MgK2SiO4 (Pca2_1, #29) by r²SCAN+rVV10 -> bulk modulus B_0 67 GPa
Mg3GeSe4 (Cmmm) by DFT (r2SCAN) -> bulk modulus B_0 65 GPa
Al2Zn2Hg (Immm, #71) by r²SCAN+rVV10 -> bulk modulus B_0 71 GPa
LaHfZr4GeNbO16 (P2_1, #4) by DFT (r2SCAN) -> bulk modulus B_0 180 GPa
Ga2Co4O9 (P-3c1, #165) by DFT (r2SCAN) -> bulk modulus B_0 260 GPa
Ni5CoSi2 (P4/mmm, #123) by DFT (r2SCAN) -> bulk modulus B_0 237 GPa
Pt2PdNi3O9 (P3c1, #158) by r²SCAN+U -> bulk modulus B_0 217 GPa
La6Sr21O26 (I4/mmm, #139) by DFT (r2SCAN) -> bulk modulus B_0 95 GPa
Be6Co (R-3, #148) by DFT (LDA) -> bulk modulus B_0 153 GPa
scandium orthoaluminate (P2_1/c, #14) by DFT (r2SCAN) -> bulk modulus B_0 162 GPa; vs measured: ScAlO3 (orthorhombic perovskite, Pnma): bulk modulus = 232 GPa (298 K)
SnBa2 (Fm-3m, #225) by r²SCAN+rVV10 -> bulk modulus B_0 21 GPa
Zn3Ta3C (Fd-3m, #227) by DFT (r2SCAN) -> bulk modulus B_0 192 GPa
In5Tl6AuCs8 (P6_3/m, #176) by r²SCAN+rVV10 -> bulk modulus B_0 13 GPa
La2NiHfO6 (P21/c) by r²SCAN+U -> bulk modulus B_0 162 GPa
antiperovskite BiMg3N by r²SCAN+rVV10 -> bulk modulus B_0 82 GPa
InAlB2O6 (R-3, #148) by DFT (r2SCAN) -> bulk modulus B_0 199 GPa
Zr7Ca2O16 (P-1, #2) by DFT (r2SCAN) -> bulk modulus B_0 149 GPa
Al6BeCa3O13 (R3m, #160) by DFT (r2SCAN) -> bulk modulus B_0 103 GPa
La2Ca2TeSe3 (R-3m, #166) by r²SCAN+rVV10 -> bulk modulus B_0 59 GPa
monoclinic sodium nickel dioxide by DFT (r2SCAN) -> bulk modulus B_0 131 GPa; vs measured: bulk modulus = 119.6 GPa (monoclinic Jahn-Teller distorted layered, 290 K, high-pressure neutron powder diffraction)
Mo2P2O11 (Cm, #8) by r²SCAN+U -> bulk modulus B_0 69 GPa
Sn3Mn8Ca4Na4Sb5 (P4mm, #99) by DFT (r2SCAN) -> bulk modulus B_0 42 GPa
Ni3Li (Imm2, #44) by DFT (r2SCAN) -> bulk modulus B_0 149 GPa
TaTiHf2Pb2BaKS12 (P1, #1) by DFT (r2SCAN) -> bulk modulus B_0 72 GPa